DFT results

formula & space group & system & method & remark & volume [Å³/atom] & observed \\
\hline
Ga₃Se₂S & P3m1, #156 & at p = 8 GPa & PET-MAD-S 1.6+D3(BJ) (machine-learned potential) & - & 20.2 & - \\
InGa₃Sb₂As₂ & P3m1, #156 & +2.4% strain applied along the [11̄00] axis & SG4 & - & 27.2 & - \\
In₂Al₄P₃Sb₃ & P3m1, #156 & - & SG4 & - & 26.1 & - \\
Mg₄In₃Ge & P4/mmm, #123 & - & AM05 & - & 21.8 & - \\
C₈H₁₀N₂ & P2₁/c, #14 & at p = 2 GPa & PET-MAD-S 1.6+D3(BJ) (machine-learned potential) & - & 7.8 & C8H10N2 (P21/c) at ambient pressure: volume 9.35 Å³/atom (295 K, diffraction) \\
C₄H₁₂Br₆O₄Ta₂ & P1̄, #2 & at p = 1.5 GPa & r²SCAN+D3(BJ) & - & 13.4 & C4H12Br6O4Ta2 (P-1) at ambient pressure: volume 14.38 Å³/atom (100 K, diffraction) \\
VCrPt₆ & P4/mmm, #123 & (001)-plane biaxial strain: +1.5% & MACE-MPA-0 (machine-learned potential) & - & 15.3 & - \\
CdSnO₂ & Pmn2₁, #31 & - & DFT-r2SCAN & - & 16.0 & - \\
CsNaGeF₆ & P312, #149 & - & PBE0 & - & 19.3 & - \\
Ag2CdSnSe2Te2 & C2 & - & r²SCANh & - & 30.7 & - \\
Ag2Al2STe3 & P1 & P1 order with 50% unlike pairs & SevenNet-0 (machine-learned potential) & - & 28.9 & - \\
CoAl₃ & P6₃/mmc, #194 & +0.75% strain applied along the [0001] axis & MEAM (force field) & - & 14.6 & - \\
C₁₂H₃₀I₄N₂ & C2/m, #12 & - & r²SCAN+D3(BJ)-ATM & - & 11.4 & volume 11.72 Å³/atom (295 K, diffraction) \\
C22H24S2 & P-1 & at 2 GPa & r²SCAN+D3(BJ) & - & 8.1 & C22H24S2 (P-1) at ambient pressure: volume 9.79 Å³/atom (300 K, diffraction) \\
CuPb₄S₂Te₃ & I4mm, #107 & - & DFT-PBEsol & - & 28.5 & - \\
MgMnCoPt & P4̄2m, #111 & - & DFT-PBEsol & - & 13.3 & - \\
HfTa₂Fe₃ & P4/mmm, #123 & - & DFT-PBEsol & - & 14.2 & - \\
chalcopyrite AgAlS₂ & - & (100)-plane biaxial strain: -2% & DFT-PBEsol & - & 20.5 & unstrained AgAlS2 (I-42d): volume 20.80 Å³/atom (diffraction) \\
HfTaGe & P4/nmm, #129 & at p = 2.5 GPa & PET-OMat-S (machine-learned potential) & - & 18.2 & - \\
Li₆TaBiO₈ & Fmm2, #42 & -2% strain applied along the [010] axis & PET-OMat-S+D3(BJ) (machine-learned potential) & - & 9.6 & - \\
Ca₂CdSn & Fm3̄m, #225 & - & WC & - & 26.8 & - \\
InSe & C2/m, #12 & (100)-plane biaxial strain: -1% & HSE06+D3 & - & 27.7 & - \\
C₁₈H₈N₄Se₂ & C2/m, #12 & - & r²SCAN+D3(BJ)-ATM & - & 10.6 & - \\
Au₂CuIn₂ & C2/m, #12 & - & PET-OMat-S (machine-learned potential) & doubtful: it relaxed to a cell whose proportions differ from the given one's by over 8% & 19.5 & - \\
TiP₄ & Cmmm, #65 & - & HSE06+D3(BJ) & - & 15.1 & - \\
TaNiGe & Imm2, #44 & - & DFT-PBEsol & - & 14.0 & - \\
CSi₃ & P4̄m2, #115 & - & MACE-MPA-0 (machine-learned potential) & doubtful: it relaxed to a cell whose proportions differ from the given one's by over 8% & 14.4 & - \\
CoNi₄Ru₂Al₄ & P3m1, #156 & - & DFT-PBEsol & - & 12.6 & - \\
Zr5Mn3 & P4/mmm & - & PET-OMat-S (machine-learned potential) & - & 17.9 & - \\
LiNbS2 & P-6m2 & - & MS2 & - & 16.2 & LiNbS2 (P63/mmc): volume 15.49 Å³/atom (diffraction) \\
B₃AlNP₃ & Amm2, #38 & - & DFT-PBEsol & - & 11.7 & - \\
Cd4CuO5 & I4/m & - & MACE-MPA-0 (machine-learned potential) & - & 12.9 & - \\